Computed values

ordered Sc0.5Ga0.5N (space group P3m1, #156) / PBEsol / calculated direct gap E_g,dir 2.284 eV
VW2CN2 (space group P3m1, #156) / PET-OMat-S (machine-learned potential) / volume per atom 10.0 Å^3/atom
NiTiO2Br2, sheet / PBE (remark: doubtful) / electron affinity 5.80 eV
TiNbO4 (space group I-4m2, #119), (001) biaxial strain, ε = +3.6% / RPBE / calculated band gap 0.00 eV
Zr10Al3Sb3 (space group P-62m) / PBEsol / calculated band gap 0.00 eV
LuIn3 (space group Pm-3m, #221) / PBEsol / volume per atom 23.2 Å^3/atom [experiment: volume = 23.59 Å³/atom (diffraction)]
ordered W0.5Mo0.5 (space group Cmmm, #65), uniaxially strained by +1.5% along [001] / MACE-MPA-0 (machine-learned potential) / volume per atom 15.9 Å^3/atom
LaSc2RuO6 (space group R3), +6.75% shear strain between [0001] and [1-100] / PBEsol / magnetic moment per atom 0.10 μ_B/atom